DFT results

Within PBE+D3(BJ), a neutral vacant In site (Va_In) (next to 4 As) in trigonal In₂Ga₄As₅Sb (space group P3m1, No. 156) (36-atom host supercell, chemical potentials taken from the elemental phases) (remark: doubtful: it includes the strain energy of another functional's geometry) is found to have a ΔE_f of 2.10 eV.
tetragonal SrTiO₃ was studied in SevenNet-0 (machine-learned potential), where its atomic volume equals 12.3 Å³/atom. Experiment gives it a volume of 11.84 Å³/atom (diffraction).
Ga incorporated on the Si sublattice (Ga_Si) (site 5 of 7) in monoclinic ordered Ge₀.₃Si₀.₇ (space group Cm, No. 8) (1 of 21 replaced) was studied in PBEsol, where its length of lattice vector a equals 6.770 angstrom, its lattice parameter b equals 3.912 angstrom, its length of lattice vector c equals 16.02 angstrom, its doped-site bond distance d_avg, averaged over the 4 nearest neighbours equals 2.416 angstrom and its change in cell volume per atom equals 0.500 %.
orthorhombic WV₃O₈ (space group Pmmm, No. 47) was studied in PBE, where its magnetic moment per atom equals 0.35 μB/atom.
Ge incorporated on the In sublattice (Ge_In) (site 3 of 3) in rhombohedral ordered In₁.₅Al₀.₅O₃ (space group R3, No. 146) (with 16.7% germanium) was studied in HSE06 (remark: doubtful: the moment doesn't fit the electron count, so bands are partly filled on this k-mesh), where its calculated max. energy gap near E_F equals 2.328 eV, its calculated energy of the lowest unoccupied state relative to the highest occupied state equals 0.000 eV, its total magnetization of the cell equals 0.778 μB and its largest local spin magnetic moment μ_spin equals 0.279 μB.
A neutral vacant Si site (Va_Si) in rhombohedral ordered Ge₁.₅Si₁.₅N₄ (space group R3, No. 146) (28 atoms per supercell) was studied in LDA, where its total magnetization of the cell equals 4 μB and its largest local spin magnetic moment μ_spin equals 0.679 μB.
Within PBEsol, La incorporated on the Y sublattice (La_Y) in tetragonal YRu₂Si₂ (space group I4/mmm, No. 139) (1 of 5 replaced) is found to have an average DOS within approximately ±0.4 eV of the Fermi level of 0.519 states/eV per atom.
A (110)-oriented film of BeOs₂Si (thickness: approx. 8 Å, indexing: ordered cell, substitution: V for outermost Be) was studied in PBEsol, where its workfunction equals 4.90 eV.
Within PBEsol, a (001)-oriented surface of m-HfO₂ (13.2-Å-thick slab) is found to have an E_vac − E_CBM of 3.39 eV. As measured, HfO2 (phase not stated) has an electron affinity of 2.7 eV.
triclinic ordered Mg₀.₂₅Zn₀.₇₅Cl₂ (space group P1, No. 1) was studied in SevenNet-l3i5 (machine-learned potential), where its G_H equals 3.85 GPa, its Hill-averaged Young's modulus equals 9.01 GPa, its maximum phonon frequency at Γ (simulation cell) equals 342.9 cm^-1, its excess enthalpy over a mechanical mixture of Pna21 ZnCl₂ and Pna21 MgCl₂ equals 1.400 meV/atom, its Poisson's ratio ν_H in the Hill approximation equals 0.169 and its speed of sound (longitudinal, polycrystalline) equals 2.060 km s⁻¹.
Within HSE06@PBE, a (010)-oriented surface of monoclinic ordered Na₀.₅Li₀.₅S (space group C2/m, No. 12) (4.6-Å-thick slab) is found to have an ionisation energy of 5.89 eV.
A neutral Te vacancy in a sheet of MoSeTe (36-atom cell) was studied in PBE (remark: doubtful), where its ionisation energy equals 5.48 eV.
A (100)-oriented surface of monoclinic Sc₃In₂AlN₆ (space group C2/m, No. 12) (13.5-Å-thick slab) was studied in SevenNet-0+D3(BJ) (machine-learned potential), where its specific surface energy equals 1.02 J/m^2.
Within LDA, monoclinic ordered ThSe₁.₅S₁.₅ (space group Pm, No. 6) is found to have a hole eff. mass (directional harmonic avg.) of 0.954 m_e and an excess enthalpy over a mechanical mixture of P21/m ThSe₃ and P21/m ThS₃ of 12.29 meV/atom.
Sn incorporated on the Cd sublattice (Sn_Cd) in trigonal CdZn₂O₃ (space group P3m1, No. 156) (1 of 4 replaced) was studied in PBE, where its length of lattice vector a equals 3.352 angstrom, its length of lattice vector c equals 8.510 angstrom, its doped-site bond distance d_avg, averaged over the 4 nearest neighbours equals 2.160 angstrom and its change in cell volume per atom equals 0.435 %.
tetragonal PbTiO3 (space group P4mm) was studied in PBE, where its calculated max. energy gap near E_F equals 1.763 eV and its calculated energy of the lowest unoccupied state relative to the highest occupied state equals 1.763 eV.
Y substituting for Ca in anhydrite (CaSO4) (space group Cmcm) (16.7% Y) was studied in PBE, where its calculated max. energy gap near E_F equals 5.891 eV and its calculated energy of the lowest unoccupied state relative to the highest occupied state equals 0.000 eV.
The (001) surface of orthorhombic BaF2 (space group Pnma) (4.0 Å film) was studied in PBE, where its E_vac − E_CBM equals 1.39 eV.
C incorporated on the N sublattice (C_N) in monoclinic B₂NAs (space group C2/m, No. 12) (with 25% carbon) was studied in PBEsol+D3(BJ), where its average DOS within approximately ±0.4 eV of the Fermi level equals 0.161 states/eV per atom.
A (101̄0)-oriented surface of trigonal ZnAl₂ (space group P3̄m1, No. 164) (9.7-Å-thick slab) was studied in r²SCAN+D4 (remark: doubtful: it includes the strain energy of another functional's geometry), where its specific surface energy equals 1.11 J/m^2.
Within PBE+D3(BJ), a sheet of MgPb3I8 (space group P2/m) (1 layer) is found to have an E_vac − E_CBM of 3.51 eV.
A (112̄0)-oriented surface of trigonal AlB₂N₃ (space group P3m1, No. 156) (8.2-Å-thick slab) was studied in PBEsol, where its ionisation energy equals 5.32 eV.
chalcopyrite CuAlSe₂ was studied in r²SCAN, where its bulk modulus B_0 equals 72 GPa. As measured, CuAlSe2 (I-42d) has a bulk modulus of 84 GPa (chalcopyrite).
A (001)-oriented surface of pyrite-type SiP₂ (space group Pa3̄, No. 205) (11.4-Å-thick slab) was studied in PBEsol, where its mean nearest-neighbor separation equals 2.224 angstrom, its separation of the film's two opposite outermost atomic planes equals 10.10 angstrom and its minimum nearest-neighbour distance equals 2.163 angstrom.
PbSn4SeTe4 (space group I4mm) was studied in PBE, where its atomic volume equals 32.8 Å³/atom.
Within PBE, a (100)-oriented surface of orthorhombic CsLaCdN₂ (space group Cmc2₁, No. 36) (3.7-Å-thick slab) is found to have an ionisation energy of 1.47 eV.
Within PBE0@PBE, Ag substituting for Cd in H2CdO2 (space group P-3m1) (under +1% of biaxial strain in the (0001) plane (on the ordered crystal's own axes), 1 in 6) (remark: doubtful) is found to have a calculated max. energy gap near E_F of 2.660 eV. In experiments on H2CdO2 (P-3m1), the band gap is 4.45 eV (nanostructure, 40 nm, optical absorption).
Nb2CS2 (space group R-3m) was studied in optB88-vdW (remark: doubtful: it includes the strain energy of another functional's geometry), where its E_f equals -1.06 eV per atom.
A neutral vacant Bi site (Va_Bi) in cubic Na₃Bi (Bi-rich limit, 32-atom supercell) was studied in TPSS (remark: doubtful: it includes the strain energy of another functional's geometry), where its ΔE_f equals 2.44 eV.
Within PBE, a (112̄0)-oriented surface of rhombohedral Ga₂SbBi (space group R3m, No. 160) (6.7-Å-thick slab) (remark: doubtful) is found to have an average DOS within approximately ±0.2 eV of the Fermi level of 0.090 states/eV per atom.
Within MACE-MPA-0 (machine-learned potential), orthorhombic ordered Sn₀.₅Si₀.₂₅Ge₀.₂₅O₂ (space group Immm, No. 71) is found to have a Debye temperature from elastic constants of 643.4 K.
tetragonal Ti₂HfCN₂ (space group I4/mmm, No. 139) was studied in RPBE (remark: doubtful: it includes the strain energy of another functional's geometry), where its E_f equals -1.42 eV per atom.